Calculations on NaCl-type rubidium bromide with BEEF-vdW, with its ensemble's spread yield an energy of formation of -1.9 eV/atom. Measurements on RbBr (Fm-3m) find a formation enthalpy of -389.1 kJ/mol (B1, 298 K). Calculations on β-silver iodide with rVV10 yield an energy of formation of -0.2 eV/atom. When it is measured, the formation enthalpy is -61.8 kJ/mol (iodargyrite, 298 K). Calculations on sodium hydride (#225) with optB88-vdW yield an energy of formation of -0.3 eV/atom. Experiment gives NaH (Fm-3m) a formation enthalpy of -56 kJ/mol (298 K, calorimetry). Calculations on xenotime erbium phosphate with r²SCAN+D3 yield an energy of formation of -3.4 eV/atom. As measured, it has a formation enthalpy of -1985 kJ/mol, or -3.429 eV/atom (powder, 298 K, oxide-melt drop solution calorimetry). Calculations on Ta2AlC MAX phase (P63/mmc) with OFR2 yield an energy of formation of -0.6 eV/atom. Calculations on orthorhombic germanium disulfide with LAK yield an energy of formation of -0.4 eV/atom. Experiment gives GeS2 (phase not stated) a formation enthalpy of -125.4 kJ/mol (298 K). Calculations on Zn₂Ca (#74) with BLYP yield an energy of formation of -0.4 eV/atom. When it is measured, the formation enthalpy is -22.5 kcal/mol (298 K). Calculations on TaCl4 (C2/m) with revTPSS yield an energy of formation of -1.3 eV/atom. In experiments on it, the formation enthalpy is -705 kJ/mol (monoclinic, 298 K). With optB88-vdW, we obtain for VCl3 (R-3) an energy of formation of -1.5 eV/atom. Experiment gives VCl3 (R-3) a formation enthalpy of -573 kJ/mol (298 K). With MACE-MPA-0 (a learned potential that was trained on PBE), at its own relaxed structure and not DFT's, we obtain for heptachromium tricarbide (#62) an energy of formation of -0.1 eV/atom. When Cr7C3 (Pnma) is measured, the formation enthalpy is -0.1546 eV/atom (298 K, adiabatic oxygen combustion calorimetry). Calculations on B33 HfPt (Cmcm) with PET-OMATPES (a learned potential that was trained on r²SCAN), at its own relaxed structure and not DFT's yield an energy of formation of -1.2 eV/atom. Measurements on it find a formation enthalpy of -226 kJ/mol (experimental value quoted from Gachon et al.). Calculations on silver orthoperiodate (#167) with BEEF-vdW yield an energy of formation of -0.2 eV/atom.